Simulation summary

Compound  Space group  System  Theory  Remark  Result  experiment
double perovskite TaCrSr2O6  -  collinear AFM, moments changing sign from one (001) plane to the next  DFT-HSE06  -  magnetization M 0.00 μ_B/atom  -
face-centered cubic Ar  -  (111) in-plane biaxial strain of -0.8%  DSH  doubtful: the differences between the cells may be largely numerical noise or rounding  calculated band gap 14.70 eV  unstrained Ar (Fm-3m): band gap = 14.16 eV (limit of the j=3/2 exciton series)
V2FeBaAgNaO8  P3m1, No. 156  (0001) in-plane biaxial strain of +1%  vdW-DF-cx  doubtful: a missing or small moment may come from starting with too little spin, or none  calculated minimum vertical band gap 0.829 eV  -
HgGe2O5  P-1, No. 2  -  revPBE0  -  calculated band gap 3.38 eV  -
Cd3ZnTe2Se2  Fmm2  P1 order with 67% unlike pairs  DFT-PBEsol  -  ρ 5.739 g/cm3; mean nearest-neighbour distance 2.581 Å  -
tetragonal InTe  -  -  r2SCANh  -  mean atomic volume 33.2 Å³/atom  InTe (Fm-3m): volume = 29.22 Å³/atom (diffraction)
NbWCN  P3m1  -  DFT (LDA)  doubtful: it includes the strain energy of another functional's geometry  ΔHf -0.56 eV per atom  -
Sn2Fe3  R-3m, No. 166  under 4.5 GPa  mBEEF  -  magnetization M 1.33 μ_B/atom  Sn2Fe3 (R-3m) at ambient pressure: net moment = 1.18 μB/atom (roughly, at 5 K)
Co3NbSi4  R3, No. 146  -  DFT-HSE06  -  calculated band gap 0.00 eV  -
AlCs2H5  P4/mmm, No. 123  -  optB88-vdW  -  direction-averaged hole mass mh (harmonic mean) 0.963 m₀  -
Co2Cu2TeO6  C2/m, No. 12  -  SOGGA  -  magnetization M 0.54 μ_B/atom  -
AlMn  Pm-3m, No. 221  -  MS1  doubtful  mean atomic volume 13.7 Å³/atom  -
Sb2S2Se  R-3m, No. 166  -  rev-vdW-DF2  -  direction-averaged hole mass mh (harmonic mean) 0.356 m₀; GH 23.45 GPa; VRH-averaged elastic modulus E 58.05 GPa; elastic constant C11 91.03 GPa; elastic constant C12 28.40 GPa  -
ordered MoBr3.5Cl0.5  Cm, No. 8  -  rVV10  -  mean atomic volume 27.1 Å³/atom  -
AlGa4InP6  Pmm2, No. 25  -  PET-MAD-S 1.6 (machine-learned potential)  -  lowest q = 0 optical phonon frequency ν_opt (minus sign if imaginary) 58.49 1/cm  -
orthorhombic antiperovskite Sr3SiO  -  under +1.5% shear between [100] and [010]  DFT-r2SCAN  -  energy difference ΔE with respect to the unstrained lattice 0.700 meV per atom; shear component of the stress tensor 0.573 GPa  -